DFT results

| formula | space group | case | observed | functional | remark | result |
|---|---|---|---|---|---|---|
| SiO2 (silicon(IV) oxide) | No. 9 | biaxial ε_∥ = +1.6%, (010) plane | unstrained SiO2 (P42/mnm): optical gap 8.75 eV (single crystal, 290 K, optical absorption threshold) | HSE06 | - | computed smallest direct gap 7.428 eV |
| MgGa2S2Te2 | No. 5 | - | - | PBEsol | - | computed band gap 1.6 eV |
| beryllium zinc selenide (BeZn2Se3) | No. 156 | - | - | PET-OMat-S (machine-learned potential) | - | mean lattice thermal conductivity at 300 K 14.25 W/(m K); lattice thermal conductivity across the c axis at 300 K 15.12 W/(m K); lattice thermal conductivity along the c axis at 300 K 12.52 W/(m K); mean lattice thermal conductivity at 300 K with a single isotope of each element 15.02 W/(m K) |
| Pb2MnTeO6 | No. 225 | - | - | r²SCAN | not the ground state | lowest optical phonon at the zone centre (negative if imaginary) -142.6 cm⁻¹ |
| SrMgZnN2 | I4mm | - | - | optB86b-vdW | - | density of states within about 0.4 eV of the Fermi level 0.081 states/eV per atom |
| Ca2AgCd intermetallic | No. 225 | - | - | r²SCAN | - | volume 26 Å³/atom |
| ordered Cd0.4Zn0.6S0.8Se0.2 | No. 119 | - | - | r²SCAN | - | computed band gap 1.8 eV |
| ordered Zr2Si0.5Ge0.5 | No. 74 | - | - | PBEsol | - | elastic Debye temperature 371.2 K |